{"formula": "MgPd5Zn2", "sg": "I4/mmm", "xc": "GGA-PBEsol", "calculated band gap [eV]": 0.00}
{"formula": "Sr3MnBi2O9", "sg": "P-3m1", "xc": "HLE17", "net magnetization [μ_B/atom]": 0.22}
{"formula": "Sc4AsP3S8Se8", "sg": "C2", "xc": "r²SCAN", "atomic volume [Å3/atom]": 25.4}
{"formula": "CdGeN₂ (cadmium germanium nitride)", "sg": "R3̄m", "xc": "optPBE-vdW", "C44 [GPa]": -8.64}
{"formula": "Ga2InPAs2", "sg": "P3m1", "xc": "N12-SX", "calculated band gap [eV]": 1.09}
{"formula": "Zr₂Co₃NiSi₄", "sg": "P4̄m2", "xc": "r²SCAN", "calculated band gap [eV]": 0.00}
{"formula": "BeHg₃S₄", "sg": "P4̄3m", "case": "P = 1 GPa", "xc": "DFT-LDA", "reciprocal of the direction-averaged inverse hole effective mass [m₀]": 0.818}
{"formula": "C8H4N2Se2", "sg": "P21/c", "xc": "HSE06+D3", "calculated band gap [eV]": 3.72}
{"formula": "Sc3ZrPt2", "sg": "P4/mmm", "xc": "MACE-MPA-0 (machine-learned potential)", "softest optical mode frequency at q = 0 (negative if unstable) [cm-1]": 67.31}
{"formula": "LiYI₄", "sg": "C2/m", "xc": "TM", "remark": "doubtful: it includes the strain energy of another functional's geometry", "ΔH_f [eV atom⁻¹]": -1.56}
{"formula": "PoBiBr", "sg": "P3m1", "xc": "vdW-DF-cx", "atomic volume [Å3/atom]": 34.5}
{"formula": "C₄H₂N₁₀O₇", "sg": "Pc", "xc": "rVV10", "unit-cell edge length a [Å]": 7.814, "b [Å]": 8.203, "c [Å]": 8.749, "crystallographic density D_x [g/cm3]": 2.027, "average nearest-neighbour interatomic distance [Å]": 1.247, "conventional-cell β [°]": 118.1, "experiment": "a = 7.8 Å (single crystal, 173 K, single-crystal XRD, on the paper's own axes)"}